Computed values

Crystal; Symmetry; Case; Method; Mean atomic volume [Å^3/atom]; expt.
famatinite Cu3SbS4; I-42m; at 12 GPa; DFT-PBE; 17.6; Cu3SbS4 (I-42m) at ambient pressure: volume = 19.55 Å³/atom (diffraction)
Pd2ZrSi2; I4/mmm; -; DFT-PBEsol; 15.6; -
CoAgAl2; Fm-3m; -; EAM (force field); 15.8; -
NaNbSe2; P63/mmc; -; PET-MAD-S 1.6 (machine-learned potential); 20.4; volume = 20.10 Å³/atom (diffraction)
Li2RhAl; F-43m; -; vdW-DF-cx; 13.6; volume = 13.57 Å³/atom (diffraction)
PtIrW₂; Pmm2; -; DFT-r2SCAN; 15.0; -
LaB₂C₂; P4/mbm; -; PET-OMAD-S (machine-learned potential); 11.4; volume = 11.55 Å³/atom (diffraction)
Li₄K₄Te₃S; I4mm; -; PET-OMAD-S (machine-learned potential); 27.2; -
ordered Cd₀.₂₅Zn₀.₇₅S; Cm; -; DFT-PBEsol; 20.6; -
beta-Sn; -; at 3 GPa; DFT-r2SCAN; 26.3; Sn (I41/amd) at ambient pressure: volume = 27.05 Å³/atom (diffraction)
ordered In₀.₅Al₀.₅N; R3m; under biaxial strain of -1% in the (0001) plane; PET-MAD-S 1.6 (machine-learned potential); 12.7; -
hexagonal CdSe; -; -; PBE+D3(BJ); 28.4; volume = 28.05 Å³/atom (diffraction)
ZrTi2N3; I4/mmm; -; PET-OMAD-S (machine-learned potential); 10.3; -
TaP; P6₃/mmc; -; DFT-PBE; 15.8; -
B₂NP; P3m1; at 4.5 GPa; PET-OMat-S (machine-learned potential); 8.6; -
Na2HCl; P4/mmm; -; DFT-PBEsol; 19.3; -
ZnO; -; under biaxial strain of +2.4% in the (0001) plane; PET-MAD-S 1.6 (machine-learned potential); 12.1; unstrained ZnO (P63mc): volume = 11.90 Å³/atom (293 K, diffraction)
VZrC₂; P4/mmm; -; PET-OMAD-S (machine-learned potential); 10.8; -
NbTiC; R3m; -; PET-MAD-S 1.6 (machine-learned potential); 13.7; -
MoHfC; R3m; -; DFT (LDA); 13.6; -
Ag; -; under biaxial strain of -1.5% in the (001) plane; DFT (LDA); 16.1; unstrained Ag (Fm-3m): volume = 17.06 Å³/atom (diffraction)
L11 PtCu; R-3m; -; SevenNet-0 (machine-learned potential); 14.0; -
Mg2Si; Fm-3m; -1.5% uniaxial strain along [001]; LAK; 20.8; unstrained Mg2Si (Fm-3m): volume = 21.22 Å³/atom (diffraction)
rock-salt PbSe; Fm-3m; at 2 GPa; SCAN; 28.1; PbSe (Fm-3m) at ambient pressure: volume = 28.67 Å³/atom (298 K, diffraction)
alpha-Ti; -; under biaxial strain of -1.6% in the (0001) plane; SevenNet-l3i5 (machine-learned potential); 17.2; unstrained Ti (P63/mmc): volume = 17.66 Å³/atom (diffraction)
rutile SnO2; P42/mnm; started as rutile; rigid-ion Morse (force field); 12.0; volume = 11.92 Å³/atom (diffraction)
C; Fd3̄m; under biaxial strain of -0.8% in the (001) plane; SCC-DFTB (tight binding); 5.6; unstrained C (Fd-3m): volume = 5.67 Å³/atom (303 K, diffraction)
ordered GaP₀.₅As₀.₅; P3m1; -; GFN1-xTB (tight binding); 23.2; -
CrB-type VB; Cmcm; -; DFT-PBEsol; 8.9; volume = 9.43 Å³/atom (diffraction)
ordered Al₀.₇₅In₀.₂₅P; P4̄3m; -; PET-OMAD-S (machine-learned potential); 21.6; -
ordered Sn₀.₅Ge₀.₂₅Si₀.₂₅; P4̄m2; uniaxially strained by +2% along [001]; DFT-PBEsol; 27.9; -
CsCl-type CuPd; -; under biaxial strain of -1.2% in the (001) plane; SevenNet-0 (machine-learned potential); 13.8; unstrained CuPd (Pm-3m): volume = 13.34 Å³/atom (diffraction)